First-principles data

- Ca2SbAu in I4/mmm: DFT-r2SCAN mean atomic volume 26.2 Å3/atom
- CoAuSn4 in P4/mmm: HISS mean atomic volume 21.5 Å3/atom
- MgZn3S2Se2 in Fmm2: DFT (LDA) mean atomic volume 21.1 Å3/atom
- La3GeSe2 in C2/m: DFT-PBEsol mean atomic volume 28.2 Å3/atom
- ScAgAl in Amm2: optPBE-vdW mean atomic volume 19.2 Å3/atom
- 15R-SiC in R3m: MEAM (force field) mean atomic volume 10.4 Å3/atom [observed: SiC (P3m1): volume 10.35 Å³/atom (diffraction)]
- SnGe3 in P-4m2, -0.5% biaxial strain parallel to (001): DFT-r2SCAN mean atomic volume 25.6 Å3/atom
- Cd2Mg2SeTe3 in R3m: PET-OMat-S (machine-learned potential) mean atomic volume 33.5 Å3/atom
- Y2SbSe in P4/mmm: SCAN mean atomic volume 26.7 Å3/atom
- Mg4ZnS4Se in R3m: DFT-PBEsol mean atomic volume 22.5 Å3/atom
- In3AlSe6 in Cm: r2SCAN+D4 mean atomic volume 26.1 Å3/atom
- La3Zn2Ga in P4/mmm, -0.75% biaxial strain parallel to (100): DFT-PBEsol mean atomic volume 25.1 Å3/atom
- BaMg4Ga2Si in P4/mmm: DFT (LDA) mean atomic volume 22.6 Å3/atom
- Ca3Mg in P6_3/mmc: DFT-PBEsol mean atomic volume 35.0 Å3/atom
- Pt4Al in I4/m: DFT-r2SCAN mean atomic volume 15.0 Å3/atom
- SrTiPt2Sn in I-4m2: PET-MAD-S 1.6 (machine-learned potential) mean atomic volume 21.7 Å3/atom
- HfTiAl2 in P4/mmm: r2SCAN+rVV10 mean atomic volume 17.2 Å3/atom
- Sn2GeSe3 in P3m1: DFT-r2SCAN mean atomic volume 26.5 Å3/atom
- MnCo in P-6m2: MEAM (force field) mean atomic volume 11.5 Å3/atom
- CaHgO2 in R-3m: DFT (LDA) mean atomic volume 16.3 Å3/atom
- Cd6S5Te in Cm: Stillinger-Weber (force field) mean atomic volume 26.2 Å3/atom
- HfTi2O in Cmmm: MACE-MPA-0 (machine-learned potential) mean atomic volume 14.6 Å3/atom
- Y3PdZn2 in P-3m1: r2SCAN+SOC mean atomic volume 22.1 Å3/atom
- MnFeNiGa in F-43m, under 2.5 GPa: DFT-r2SCAN mean atomic volume 11.5 Å3/atom
- LaAg2Al2 in I4/mmm, +3% uniaxial strain along [110]: MACE-MPA-0 (machine-learned potential) mean atomic volume 22.0 Å3/atom
- ScIrCu in Cmcm: PET-OMAD-S (machine-learned potential) mean atomic volume 15.6 Å3/atom
- MoPt in P2_1/m: DFT-r2SCAN mean atomic volume 15.4 Å3/atom
- HfMoGe in Pnma: DFT-r2SCAN mean atomic volume 17.1 Å3/atom
- CoPd in P4/mmm: DFT-r2SCAN mean atomic volume 13.1 Å3/atom
- Ca2RuN2 in I4/mmm: MS-B86bl mean atomic volume 16.6 Å3/atom
- Mg2Pb3S3Se2 in R-3m: DFT-HSE06 mean atomic volume 24.0 Å3/atom
- NiAs-type SnCu in P63/mmc, -1.2% biaxial strain in the (10-10) plane: DFT-r2SCAN mean atomic volume 18.4 Å3/atom [observed: unstrained SnCu (P63/mmc): volume 19.33 Å³/atom (diffraction)]